In3Se2S (space group P3m1, trigonal), at p = 3 GPa; HSE06+D3; volume: 26.3 Å³/atom
CuAgC4N6 (space group Amm2), -1% biaxial strain in the (001) plane; r2SCAN meta-GGA; volume: 13.7 Å³/atom
RhLa2CaO6 (space group R-3, rhombohedral), (0001) biaxial strain, ε = -0.75%; PET-OMat-S (machine-learned potential); volume: 13.9 Å³/atom
Cl (space group Cmce, orthorhombic); PET-MAD-S 1.6+D3(BJ) (machine-learned potential); volume: 26.6 Å³/atom [expt.: volume = 27.89 Å³/atom (55 K, diffraction)]